Calculated properties

Q: What does DFT (PBE) give for AlNbO4 (space group P2_1/c) (at 9 GPa)?
A: The theoretical electronic band gap is 1.68 eV.

Q: What does HSE06+SOC give for AuSbO2 (space group P4mm) (remark: doubtful: the step to a band edge, which was taken from another method's bands, may not hold here)?
A: The theoretical electronic band gap is 0.92 eV.

Q: What does PBE+D3(BJ) give for Sc2TeSe (space group P3m1) (biaxial ε∥ = -0.8%, (0001) plane)?
A: The theoretical electronic band gap is 0.00 eV.

Task: estimate the PBEsol+SOC result for ReSSe (space group R3m).
Answer: theoretical electronic band gap 0.00 eV
Experiment gives ReSSe (alloy, P-1) an optical gap of 1.39 eV (exciton peak in optical absorption).

Task: estimate the DFT (r2SCAN) result for KSc3VP4 (space group P-43m) (+2.4% biaxial strain in the (001) plane, other dimensions held).
Answer: theoretical electronic band gap 0.00 eV

Q: What does GW (G0W0@PBE) give for RbCaInP2 (space group P-4m2) (biaxial ε∥ = +1.2%, (001) plane)?
A: The theoretical electronic band gap is 1.54 eV.

Q: What does HSEsol give for Na2H2OSe (space group Pm) (at 4 GPa)?
A: The theoretical electronic band gap is 3.44 eV.

Task: estimate the PBE+D3(BJ) result for Ti2Re2Se7Te (space group Pm).
Answer: theoretical electronic band gap 0.00 eV

Q: What does HSE06@PBE give for SnGeSi2O8 (space group C2) (biaxial ε∥ = -3%, (001) plane)?
A: The theoretical electronic band gap is 5.14 eV.

Task: estimate the GLLB-SC result for GeSiO4 (space group P21/c) (-1% uniaxial strain along [001]).
Answer: theoretical electronic band gap 4.88 eV

Q: What does HSE03 give for Ge2V2Te5 (space group P-3m1)?
A: The theoretical electronic band gap is 0.00 eV.

Q: What does rSCAN give for C14 TiMn2 (ε_[1-100] = +1.5%, uniaxial)?
A: The theoretical electronic band gap is 0.00 eV.